First-principles data

Cu1 In1 Se4 Si1 (I-4), on the lattice of CuGaSiSe4 | HSE06 | computed band gap: 2.31 eV
Ba3 Mo1 O6 (C2/m) | PBEsol | bulk modulus: 98 GPa
Mg1 O1 | B1WC | computed smallest direct gap: 6.273 eV; vs experiment: band gap 7.8 eV (direct)
Cu1 Ga1 Y2 (Fm-3m) | LDA (remark: without LO-TO splitting) | top optical phonon: 168 cm-1
Bi1 Br2 S2 Sb1 (P-1) | PET-OMAD-S+D3(BJ) (machine-learned potential) | volume: 24.7 Å³/atom
S2 Sc2 Te1 (Immm) | HSE06 | computed smallest direct gap: 2.204 eV
Hf2Pt2TlSb (I-42d) | PET-OMAD-S (machine-learned potential) (remark: without LO-TO splitting) | top optical phonon: 191 cm-1
Cd5S2Se2Te (R3m) | r²SCAN+rVV10 | energy of formation: -0.70 eV/atom
WTaRuNi (Pmmm) | WC | density of states within about 0.2 eV of the Fermi level: 0.714 states/eV per atom | mean Fermi velocity: 4.930 10⁵ m/s
Bi3 Eu2 (Immm) | PET-OMat-S (machine-learned potential) (remark: without LO-TO splitting) | top optical phonon: 106 cm-1
Cs2Rb2OBr2 (I4/mmm) | r2SCAN | volume: 39.1 Å³/atom
Sb3Te2 (R-3m) | HSE06 | energy of formation: -0.02 eV/atom
Al1 N2 V1 Zr2 (Imm2) | r2SCAN | Drude plasma energy (mean over directions): 3.171 eV | resistivity times mean free path, ρλ (mean over directions): 14.79 10⁻¹⁶ Ω m²
Ba1 Co1 Rh1 Sb2 (I-4m2) | WC | net moment: 0.31 μB/atom
Al7P2As3Sb2 (R3m), +3% biaxial strain in the (10-10) plane, other dimensions held | r2SCAN (remark: without LO-TO splitting) | top optical phonon: 419 cm-1
O1 Ti1 (P-6m2) | MS-PBEl | computed band gap: 0.00 eV
O2 Si1 (Ama2) | PET-OMAD-S (machine-learned potential) (remark: without LO-TO splitting) | top optical phonon: 1179 cm-1; vs experiment: O2 Si1 (P42/mnm): highest zone-centre phonon 966.2 cm⁻¹ (Raman)
Fe1 K1 O3 (R3) | M05-2X | computed band gap: 4.62 eV
Cu1 Hf1 Zr2 (P4/mmm) | rMS-RPBEl | volume: 19.9 Å³/atom
AgCN (P6mm) | MS-PBEl | computed band gap: 1.49 eV
Pt5Au4 (I4/mmm) | PBEsol | volume: 15.9 Å³/atom
B3 AlP, -1% uniaxial strain along [110] | PET-OMAD-S (machine-learned potential) | energy relative to the unstrained cell: 0.813 meV/atom | uniaxial stress, positive in tension: -1.227 GPa
Ge1 Mo4 Sn3 (P-6m2) | r²SCAN+rVV10 | volume: 17.9 Å³/atom
KNa2Sb (Fm-3m) | GW (G0W0@PBE) | computed band gap: 1.53 eV; vs experiment: band gap 1.0 eV